r2SCAN+U gives Sr2FeScO5 (Cmc21) (remark: without LO-TO splitting) a highest-frequency Γ mode without LO–TO splitting of 659 cm⁻¹. Measurements on Sr2FeScO5 (Ima2) find a highest zone-centre phonon of 697 cm⁻¹ (powder, 295 K, Raman).
DFT (r2SCAN) predicts that CrRhAs (P-62m) (remark: without LO-TO splitting) has a highest-frequency Γ mode without LO–TO splitting of 267 cm⁻¹.
DFT (r2SCAN) gives Rb3Al2(PO4)3 (Cmc21) (remark: without LO-TO splitting) a highest-frequency Γ mode without LO–TO splitting of 1208 cm⁻¹.
r2SCAN+rVV10 gives Rb2PtSe2 (Immm) (remark: without LO-TO splitting) a highest-frequency Γ mode without LO–TO splitting of 216 cm⁻¹.